Simulation summary

AlBiO3 in R-3c
functional: PBEsol
wavenumber of the lowest-lying optical phonon at the Brillouin zone centre (negative if imaginary): -112.8 cm⁻¹
mean electronic dielectric constant ε_∞: 7.080
directionally averaged long-wavelength refractive index: 2.661
birefringence n_∥ − n_⊥ relative to the optic axis: 0.073

rhombohedral Bi in R-3m
functional: PBE
wavenumber of the lowest-lying optical phonon at the Brillouin zone centre (negative if imaginary): 73.06 cm⁻¹

Ti3SrBa2O9 in P4mm
functional: rigid-ion Morse (force field)
remark: doubtful
wavenumber of the lowest-lying optical phonon at the Brillouin zone centre (negative if imaginary): 101.7 cm⁻¹

alpha-BeI2 in Ibam
functional: PET-OMAD-S+D3(BJ) (machine-learned potential)
wavenumber of the lowest-lying optical phonon at the Brillouin zone centre (negative if imaginary): 52.74 cm⁻¹

Mg3SSe2 in P3m1, -1% uniaxial strain along [11-20]
functional: PBE
wavenumber of the lowest-lying optical phonon at the Brillouin zone centre (negative if imaginary): 48.40 cm⁻¹
mean electronic dielectric constant ε_∞: 4.451

Fe2BSb in P21
functional: MACE-MPA-0 (machine-learned potential)
wavenumber of the lowest-lying optical phonon at the Brillouin zone centre (negative if imaginary): 74.55 cm⁻¹

epsilon-FeSi in P213
functional: MACE-MPA-0 (machine-learned potential)
wavenumber of the lowest-lying optical phonon at the Brillouin zone centre (negative if imaginary): 181.1 cm⁻¹

ReSTe in R3m
functional: PBE+D3(BJ)
wavenumber of the lowest-lying optical phonon at the Brillouin zone centre (negative if imaginary): 104.5 cm⁻¹

hexagonal ZnSe, +1.5% biaxial strain in the (0001) plane, other dimensions held
functional: PBEsol
wavenumber of the lowest-lying optical phonon at the Brillouin zone centre (negative if imaginary): 51.24 cm⁻¹

ZrSiC2 in P3m1
functional: PET-OMat-S (machine-learned potential)
wavenumber of the lowest-lying optical phonon at the Brillouin zone centre (negative if imaginary): 20.66 cm⁻¹

Ga2ZnAs2 in Cmmm
functional: PET-OMat-S (machine-learned potential)
wavenumber of the lowest-lying optical phonon at the Brillouin zone centre (negative if imaginary): -38.61 cm⁻¹

TaO2F in P4/mmm, -3.6% uniaxial strain along [001]
functional: PET-MAD-S 1.6 (machine-learned potential)
wavenumber of the lowest-lying optical phonon at the Brillouin zone centre (negative if imaginary): -132.8 cm⁻¹

In3P2Sb in P3m1
functional: PET-OMat-S (machine-learned potential)
wavenumber of the lowest-lying optical phonon at the Brillouin zone centre (negative if imaginary): 25.86 cm⁻¹

Te2SiO6 in P21/c
functional: MACE-MPA-0 (machine-learned potential)
wavenumber of the lowest-lying optical phonon at the Brillouin zone centre (negative if imaginary): 58.15 cm⁻¹

δ-TiH2 in Fm-3m
functional: PBEsol
wavenumber of the lowest-lying optical phonon at the Brillouin zone centre (negative if imaginary): 1168 cm⁻¹

γ-MoC, at 9 GPa
functional: PET-OMat-S (machine-learned potential)
wavenumber of the lowest-lying optical phonon at the Brillouin zone centre (negative if imaginary): 577.8 cm⁻¹

Ru2ThGe2 in I4/mmm, +1.6% uniaxial strain along [110]
functional: PET-OMat-S (machine-learned potential)
wavenumber of the lowest-lying optical phonon at the Brillouin zone centre (negative if imaginary): 77.91 cm⁻¹

MgAgAs-type PtTiGe
functional: PBE
wavenumber of the lowest-lying optical phonon at the Brillouin zone centre (negative if imaginary): 189.7 cm⁻¹
mean electronic dielectric constant ε_∞: 19.88
directionally averaged long-wavelength refractive index: 4.459
birefringence n_∥ − n_⊥ relative to the optic axis: 0.000

WNbTe4, 2D slab, +2% biaxial strain in its plane
functional: PET-OMat-S (machine-learned potential)
wavenumber of the lowest-lying optical phonon at the Brillouin zone centre (negative if imaginary): 64.13 cm⁻¹

β-Si3N4 in P63/m
functional: PBEsol
wavenumber of the lowest-lying optical phonon at the Brillouin zone centre (negative if imaginary): 174.2 cm⁻¹
mean electronic dielectric constant ε_∞: 4.317
experimental value: electronic permittivity = 4

H2NiO2 in P-3m1, at 2 GPa
functional: rev-vdW-DF2
wavenumber of the lowest-lying optical phonon at the Brillouin zone centre (negative if imaginary): 326.5 cm⁻¹

CdHgS2 in P3m1, -2.4% biaxial strain in the (10-10) plane
functional: PBEsol
wavenumber of the lowest-lying optical phonon at the Brillouin zone centre (negative if imaginary): 28.17 cm⁻¹

HfTe2I2, 2D slab
functional: PBEsol
wavenumber of the lowest-lying optical phonon at the Brillouin zone centre (negative if imaginary): 44.82 cm⁻¹

Sb2Te3 in R-3m, +2% biaxial strain in the (0001) plane
functional: LDA
wavenumber of the lowest-lying optical phonon at the Brillouin zone centre (negative if imaginary): 54.99 cm⁻¹

PbBr2 in R-3m
functional: r2SCAN+rVV10
wavenumber of the lowest-lying optical phonon at the Brillouin zone centre (negative if imaginary): 65.10 cm⁻¹

AlIn2AsSb2 in Imm2
functional: SevenNet-0 (machine-learned potential)
wavenumber of the lowest-lying optical phonon at the Brillouin zone centre (negative if imaginary): 44.91 cm⁻¹

Na3Cl2Br in P-6m2
functional: SevenNet-0 (machine-learned potential)
wavenumber of the lowest-lying optical phonon at the Brillouin zone centre (negative if imaginary): 52.47 cm⁻¹

YSc2N3 in C2/m
functional: PET-MAD-S 1.6 (machine-learned potential)
wavenumber of the lowest-lying optical phonon at the Brillouin zone centre (negative if imaginary): 146.0 cm⁻¹

GeSiC2 in P3m1, +3.6% biaxial strain in the (11-20) plane
functional: PBEsol
wavenumber of the lowest-lying optical phonon at the Brillouin zone centre (negative if imaginary): 200.5 cm⁻¹

Sn3Ge in P-4m2, -0.8% biaxial strain in the (001) plane
functional: PET-OMAD-S (machine-learned potential)
wavenumber of the lowest-lying optical phonon at the Brillouin zone centre (negative if imaginary): 38.79 cm⁻¹

SiSn in P63mc, +0.5% biaxial strain in the (0001) plane
functional: TPSS
wavenumber of the lowest-lying optical phonon at the Brillouin zone centre (negative if imaginary): 43.74 cm⁻¹

Nb5TaAs6 in P-6m2
functional: PET-OMAD-S (machine-learned potential)
wavenumber of the lowest-lying optical phonon at the Brillouin zone centre (negative if imaginary): 62.54 cm⁻¹